| Formula | Space group | System | Theory | Remark | Result | experiment |
|---|---|---|---|---|---|---|
| trigonal CLiSc₂ | P3m1 | dilute-limit O incorporation | r2SCAN meta-GGA | - | ΔH_sol(O on C site) -7.49 eV; C-site substitutional solution enthalpy of O at solute saturation -0.65 eV; volume change per O atom substituting for C -10.6 Å^3 | - |
| tetragonal BaCo₂P₂ | I4/mmm | - | r2SCAN meta-GGA | the magnetic order is undecided | largest atomic magnetic moment 0.55 Bohr magnetons; magnetic polarization J 0.14 T; magnitude of the spin polarisation P at the Fermi energy 41 %; energy of the lowest non-ferromagnetic order relative to the ferromagnetic state 0.0 meV per magnetic atom | - |
| tetragonal CdRb₂SiTe₄ | I-42m | - | r2SCAN meta-GGA | - | ΔHf -0.76 eV/atom | - |
| orthorhombic barium dititanate | Pnma | - | r2SCAN meta-GGA | - | cell volume per atom 14.1 Å^3/atom | BaTi2O5 (C2): volume 12.70 Å³/atom (293 K, diffraction) |
| orthorhombic Hg₃S₄Zn | Cmcm | - | r2SCAN meta-GGA | - | net spin moment 0.00 Bohr magnetons per atom | - |
| monoclinic O₁₀Ti₃Zn₄ | C2/c | - | HSE06 hybrid DFT | - | ΔHf -2.41 eV/atom | - |
| AcRuGe3 | Pm-3n | - | r2SCAN meta-GGA | - | calculated energy gap 0.00 eV | - |
| orthorhombic AlCuHg₂Te₄ | Pmn2₁ | - | HSE06 with spin-orbit coupling where it matters, at 300 K | - | HSE06 hole DOS mass 0.37 m_e | - |